With r2SCAN meta-GGA, we obtain for Hg₃MgCa₂O₆ (P6₃/mcm) a theoretical band-gap energy of 2.66 eV. Calculations on InSc₃Cu₄Ba₆O₁₀Se₄ (Amm2) with r2SCAN meta-GGA yield a theoretical band-gap energy of 1.90 eV. Calculations on CoIr2Pt2Al4 (I4/mmm) with r2SCAN meta-GGA yield a theoretical band-gap energy of 0.00 eV. With r2SCAN meta-GGA, we obtain for BaSr2Ti2O7 (I4/mmm) a theoretical band-gap energy of 2.28 eV. With HSE06 hybrid DFT, we obtain for GaAgSi₃H₂Br₃ (C2/m) a theoretical band-gap energy of 2.21 eV. Calculations on AcTc2Ge2 (I4/mmm) with r2SCAN meta-GGA yield a theoretical band-gap energy of 0.00 eV. With HSE06 hybrid DFT, we obtain for V₁₆Zn₆GdNaO₄₈ (C2) a theoretical band-gap energy of 3.78 eV. Calculations on V₂Ga₂In₂O₁₁ (P321) with HSE06 hybrid DFT yield a theoretical band-gap energy of 4.55 eV. Calculations on CuFeS2 (I-42d) with r²SCANh yield a theoretical band-gap energy of 1.32 eV. Measurements on it find a band gap of 0.53 eV. With HSE06 hybrid DFT, we obtain for Pt₅Mg₅CuBiLa₁₂O₃₆ (P-1) a theoretical band-gap energy of 1.35 eV. With HSE06 hybrid DFT, we obtain for K2Ge2SiO7 (P21) a theoretical band-gap energy of 5.07 eV. With r²SCAN+D4, we obtain for LiH₂AsO₄ (Pna2₁) a theoretical band-gap energy of 5.05 eV. Calculations on Au₄Y₂Na (I4/mmm) with r2SCAN meta-GGA yield a theoretical band-gap energy of 0.00 eV. With HSE06 hybrid DFT, we obtain for Na₂RbPO₄ (I-42m) a theoretical band-gap energy of 6.02 eV. Calculations on Ga₄ZnMgTe₈ (P-4) with HSE06 hybrid DFT yield a theoretical band-gap energy of 1.98 eV. With HSE06 hybrid DFT, we obtain for Ba₄Sb₂O (Pcca) a theoretical band-gap energy of 1.01 eV.